First-principles data

Q: What does DFT (LDA) give for CrTaN2 (P-3m1) (at the lattice parameters of TaMoN2)?
A: The net spin moment is 0.00 μB per atom.

As measured, AlGa2N3 (alloy, P63mc) has a band gap of 4.09 eV (film, photoluminescence peak).
Task: estimate the optB88-vdW result for AlGa2N3 (R3) ((0001) biaxial strain, ε = -1.2%).
Answer: calculated minimum vertical band gap 2.512 eV

Task: estimate the WC result for PbHgMn4 (P-6m2) ((10-10) biaxial strain, ε = -1.2%).
Answer: DOS within ~0.2 eV of E_F 0.921 states/eV per atom, spin polarisation near the Fermi level 16.01 % and highest spin magnetic moment among all atomic sites 3.337 μB

Task: estimate the DFT-PBEsol result for AgK2I3 (P-3m1).
Answer: electron effective mass 0.28 m_e

Task: estimate the GW (G₀W₀@PBE) result for AlGa5N6 (P3m1) ((0001) biaxial strain, ε = +1.2%).
Answer: calculated minimum vertical band gap 3.219 eV

Task: estimate the rigid-ion Morse (force field) result for Ti3ZrO8 (Cm).
Answer: average volume per atom 12.2 Å^3/atom

Task: estimate the DFT-PBEsol result for Al3AsSb2 (P3m1) ((11-20) biaxial strain, ε = +1.5%) (remark: doubtful: the gap is so narrow that the bands may be crossed or inverted).
Answer: calculated E_gap 0.12 eV

Q: What does rigid-ion Morse (force field) give for cubic strontium titanium oxide (Pm-3m) (under uniaxial strain of +2.4% in the [111] direction, other dimensions fixed)?
A: The elastic strain energy is 7.012 meV per atom and the tension-positive uniaxial stress is 7.599 GPa.

Q: What does DFT-PBE give for SnTiBa2O6 (Pmm2) (P = 6 GPa)?
A: The average volume per atom is 13.5 Å^3/atom.

Task: estimate the DFT-r2SCAN result for VAgO2 (P41212).
Answer: net spin moment 0.49 μB per atom

Task: estimate the MACE-MPA-0 (machine-learned potential) result for ScGe (Cmcm) (-0.5% biaxial strain in the (100) plane).
Answer: average volume per atom 19.1 Å^3/atom

In the lab, unstrained GaN (F-43m) shows a highest zone-centre phonon of 552 cm⁻¹.
Q: What does DFT-PBE give for zincblende gallium(III) nitride (under uniaxial strain of +2.4% in the [001] direction, other dimensions fixed) (remark: without LO-TO splitting)?
A: The highest Γ-point phonon frequency is 497 cm^-1.